PBE0@PBE run on demicheleite-(Br) (BiSBr) (Pnma), +0.75% uniaxial strain along [010] finished: calculated minimum direct band gap = 3.391 eV; vs measured: BiSBr (Pnma): smallest direct gap 1.97 eV (nanostructure, diffuse reflectance)
LDA run on CuBiH4 (Cmmm), at 8 GPa finished: N(E_F) = 0.214 states/eV per atom
PBE run on ZrGeSiO6 (P2) finished: ΔH_f = -2.48 eV/atom
PBEsol run on Sn2GeSi5 (Cm), +1.6% uniaxial strain along [001] finished: volume = 23.7 Å3/atom